Task: estimate the DD-r2SCANH result for zirconium germanate (space group I4₁/amd, #141) (under biaxial strain of -1% in the (001) plane).
Answer: calculated direct gap Eg,dir 7.435 eV

Task: estimate the HSE result for MgZnSe₂ (space group R3m, #160) (under biaxial strain of -2.4% in the (0001) plane).
Answer: calculated direct gap Eg,dir 2.807 eV

Task: estimate the optB88-vdW result for zinc oxide (under uniaxial strain of -0.5% in the [11̄00] direction).
Answer: calculated direct gap Eg,dir 0.952 eV
Experiment gives unstrained ZnO (P63mc) a band gap of 3.4 eV.

Q: What does GW (G0W0 from HSE06) give for LiLa₂CuO₂S₂ (space group P4̄m2, #115) (under biaxial strain of -1.6% in the (100) plane)?
A: The calculated direct gap Eg,dir is 3.474 eV.

Q: What does r2SCAN+D4 give for Bi2Sb2SSeTe4 (space group Cm) (+2% uniaxial strain along [001], other dimensions held)?
A: The calculated direct gap Eg,dir is 0.569 eV.

Task: estimate the HSEsol result for MgBeSn2P4 (space group I-4).
Answer: calculated direct gap Eg,dir 1.860 eV

Task: estimate the HSE result for K2SrZn2S4 (space group C2/m).
Answer: calculated direct gap Eg,dir 3.263 eV

Task: estimate the GGA-PBEsol result for CsH₂I (space group Pmmn, #59).
Answer: calculated direct gap Eg,dir 4.332 eV

Task: estimate the optPBE-vdW result for Cu₂TeBr₆ (space group R3̄, #148) (under uniaxial strain of +1.2% in the [11̄00] direction).
Answer: calculated direct gap Eg,dir 1.137 eV

Task: estimate the B3LYP result for rock salt lead selenide.
Answer: calculated direct gap Eg,dir 1.123 eV
In the lab, it shows a smallest direct gap of 0.29 eV (rocksalt, 300 K, direct).

Task: estimate the HSE06+D3 result for CaMgAsI (space group R-3m).
Answer: calculated direct gap Eg,dir 3.256 eV

Task: estimate the LC-ωPBE result for GeSi₇ (space group Cm, #8) (under biaxial strain of -2.4% in the (001) plane).
Answer: calculated direct gap Eg,dir 5.875 eV, E_strain 16.85 meV per atom and mean in-plane stress (negative in compression) -5.811 GPa

Task: estimate the r2SCANh result for CsAuSe (space group Cmcm, #63).
Answer: calculated direct gap Eg,dir 2.853 eV

Task: estimate the rev-vdW-DF2 result for InGaAlBAs₄ (space group I4̄, #82).
Answer: calculated direct gap Eg,dir 0.606 eV

Task: estimate the LDA result for MgPb₂Zn₂S₅ (space group R3m, #160).
Answer: calculated direct gap Eg,dir 1.139 eV

Task: estimate the LDA result for InSbGeSe4 (space group R3m).
Answer: calculated direct gap Eg,dir 0.651 eV

Q: What does DSH give for Mg₂Cd₃S₄Se (space group R3m, #160) (+1.5% (101̄0) biaxial strain, out-of-plane dimension fixed)?
A: The calculated direct gap Eg,dir is 2.608 eV.

Task: estimate the HSE result for Al₇P₂As₃Sb₂ (space group R3m, #160).
Answer: calculated direct gap Eg,dir 1.364 eV and hole effective mass (harmonic mean over directions) 0.289 mₑ

Task: estimate the GW (G0W0 from r2SCAN) result for BaSiN₂ (space group I4̄2d, #122) (under biaxial strain of +1.6% in the (110) plane).
Answer: calculated direct gap Eg,dir 3.698 eV
When unstrained BaSiN2 (Cmce) is measured, the band gap is 4.1 eV (powder, diffuse reflectance).

Q: What does HSE give for rubidium hexafluorotantalate (space group Fm3̄m, #225)?
A: The calculated direct gap Eg,dir is 8.711 eV.

Task: estimate the N12-SX result for ScGaO3 (space group Pcca).
Answer: calculated direct gap Eg,dir 5.645 eV

Q: What does HSE give for Ba₃Sr₃O₂Se₄ (space group C2, #5)?
A: The calculated direct gap Eg,dir is 3.066 eV.

Q: What does DD-RSH-CAM give for Mg₄ZnCdS₆ (space group C2/m, #12)?
A: The calculated direct gap Eg,dir is 3.215 eV.

Q: What does HSE give for baddeleyite-type hafnium oxide?
A: The calculated direct gap Eg,dir is 5.699 eV.
In the lab, it shows a smallest direct gap of 5.61 eV (monoclinic, powder, 300 K, diffuse reflectance).